PBEsol run on cubic PbF2 finished: mean atomic volume = 17.1 Å³/atom; vs measured: volume 18.02 Å³/atom (diffraction)
LDA run on Mg2ZnO3 in P-6m2, +1% biaxial strain in the (0001) plane, other dimensions held finished: calculated energy band gap = 1.64 eV
PBEsol run on CaZn2P2 in P-3m1, -1.5% biaxial strain in the (11-20) plane finished: direction-averaged hole mass mh (harmonic mean) = 0.221 m₀, energy difference ΔE with respect to the unstrained lattice = 4.611 meV/atom, average in-plane normal stress (+ tensile, − compressive) = -2.560 GPa
PET-OMAD-S (machine-learned potential) run on PtNiGeSi in P2_1/m, #11, -0.75% biaxial strain in the (100) plane finished: energy difference ΔE with respect to the unstrained lattice = 0.964 meV/atom, average in-plane normal stress (+ tensile, − compressive) = -1.486 GPa
rev-vdW-DF2 run on hexagonal Ge2Sb2Te5, -1% uniaxial strain along [11-20] finished: mean atomic volume = 30.0 Å³/atom
revTPSS run on ordered Sc0.25In0.25Al0.5N in I-4, #82 (remark: doubtful) finished: direction-averaged hole mass mh (harmonic mean) = 1.543 m₀
PBEsol run on Na2LaBiSb in P4/nmm, #129 finished: density = 5.804 g cm⁻³, mean distance to the closest neighbouring atom = 3.010 Å, lattice parameter along the a axis = 4.837 Å, c-axis lattice parameter = 12.61 Å, average nearest-neighbor distance at the 12-coordinate La site = 3.645 Å
PBEsol run on CoAuInBi in Pmn2_1, #31 finished: electronic density of states near the Fermi level (within about 0.2 eV) = 0.613 states/eV per atom
PET-OMat-S (machine-learned potential) run on InGa5N6 in P3m1, #156 finished: mean atomic volume = 12.4 Å³/atom
Stillinger-Weber (force field) run on ordered ZnSe0.5Te0.5 in P-4m2, #115 finished: elastic Debye temperature θD = 272.3 K
PBEsol run on Sc6VTe2 in P-62m finished: density = 4.859 g cm⁻³, mean distance to the closest neighbouring atom = 2.827 Å, lattice parameter along the a axis = 7.585 Å, c-axis lattice parameter = 3.950 Å, average nearest-neighbor distance at the 6-coordinate V site = 2.658 Å
PBE run on D022 NbGa3 finished: mean atomic volume = 16.1 Å³/atom; vs measured: volume 15.65 Å³/atom (293 K, diffraction)
PET-OMat-S+D3(BJ) (machine-learned potential) run on In3PAs2 in P6_3mc, #186 finished: mean atomic volume = 27.6 Å³/atom
PBEsol run on Ti2TaMoAl12 in P4/mmm, #123 finished: mean atomic volume = 15.4 Å³/atom
r2SCAN run on ZrS in P4/nmm, +2% biaxial strain in the (100) plane, other dimensions held finished: electronic density of states near the Fermi level (within about 0.2 eV) = 0.630 states/eV per atom, mean Fermi speed = 5.093 10⁵ m/s, energy difference ΔE with respect to the unstrained lattice = 9.981 meV/atom, average in-plane normal stress (+ tensile, − compressive) = 4.285 GPa
LDA run on MnFe3Ge8 in C222, #21, -2% uniaxial strain along [010] finished: longest Ge bond length in the first coordination shell = 3.086 Å, average Poisson strain = 0.475 %
PBEsol run on cubic perovskite CaHfO3 finished: calculated minimum direct band gap = 3.853 eV
PBE run on MnCoNi6 in Pmm2, #25, +4.5% uniaxial strain along [001], other dimensions held finished: net magnetic moment μ = 1.11 μB/atom
PBE run on Hf5Nb3N8 in P2/m finished: lattice parameter along the a axis = 6.427 Å, b lattice parameter = 4.484 Å, c-axis lattice parameter = 7.077 Å, density = 11.71 g cm⁻³, mean distance to the closest neighbouring atom = 2.215 Å, lattice angle β of the conventional cell = 116.8 °
PET-MAD-S 1.6 (machine-learned potential) run on CdHgAsCl in R3m, #160 finished: heat of formation = -0.37 eV atom⁻¹
r2SCAN run on PtNiRuSi6 in Imm2, #44 (remark: doubtful: it includes the strain energy of another functional's geometry) finished: heat of formation = -0.40 eV atom⁻¹
HSE06 run on MgAl2H8, sheet, +1% biaxial strain in its plane finished: calculated energy band gap = 5.90 eV
PBE run on CsYHf2O6 in P4/mmm, #123 finished: mean atomic volume = 14.1 Å³/atom
PBE run on ReRh in P4/mmm, #123 finished: mean atomic volume = 14.4 Å³/atom
MACE-MPA-0+D3(BJ) (machine-learned potential) run on ordered W0.5Mo0.5STe in P-6m2, #187 finished: isotropic shear modulus μ (Hill approximation) = 30.70 GPa, Young's modulus E in the Hill approximation = 74.59 GPa, C11 = 145.6 GPa, C12 = 26.82 GPa, C13 = 7.76 GPa, C33 = 59.30 GPa
EAM (force field) run on AgAl3 in Cmmm finished: mean atomic volume = 16.7 Å³/atom
PBEsol+D3(BJ) run on ordered Mg0.5Zn0.5Se in P3m1, #156, +0.8% biaxial strain in the (0001) plane finished: min. optical phonon freq. at Γ (imag. as negative) = 47.70 1/cm
PBE run on Y2FeAl3 in R-3m, #166 finished: net magnetic moment μ = 0.34 μB/atom
PET-MAD-S 1.6 (machine-learned potential) run on Ca4PNbS8 in C2/m finished: bulk modulus = 57 GPa
HSE06+D3(BJ)-ATM run on ZrTiN2O in Cc, #9 finished: calculated energy band gap = 2.76 eV
r2SCAN run on HfSnS2Te2, sheet (remark: doubtful) finished: workfunction = 5.45 eV
LDA run on ordered Sr3Si0.5Ge0.5O in Imm2, #44 finished: calculated energy band gap = 0.16 eV